Calculated properties

Formula, Space group, Theory, Incompressibility [GPa], measured
VTcN, P4/nmm, DFT-r2SCAN, 285, -
Fe2Mn3As2S, I4/mmm, DFT-r2SCAN, 91, -
Zn2Mg2N2IBr, Pbca, r²SCAN+rVV10, 55, -
InPt2Hf2Sb, I-42d, r²SCAN+rVV10, 153, -
CuInTe2, I-42d, r²SCAN+rVV10, 52, bulk modulus = 45 GPa (at room temperature)
ZnCo7B4, Amm2, DFT-r2SCAN, 250, -
LiLuFeH6, F-43m, DFT-r2SCAN, 82, -
CuAg2O4, P-1, r²SCAN+U, 76, -
LiCu2Si, Fm-3m, DFT-r2SCAN, 117, -
InMg2CuTe4, I-42m, r²SCAN+rVV10, 44, -
Rb2NpO4, I4/mmm, r²SCAN+U, 57, -
CuTi2B3, Cmcm, DFT-r2SCAN, 222, -
Ni4NaO5, P-1, DFT-r2SCAN, 174, -
Na2V3O7, P-3, r²SCAN+U, 59, -
Os6Mo, P63/m, DFT-r2SCAN, 403, -
In4Mg2Se3S5, Cm, r²SCAN+rVV10, 70, -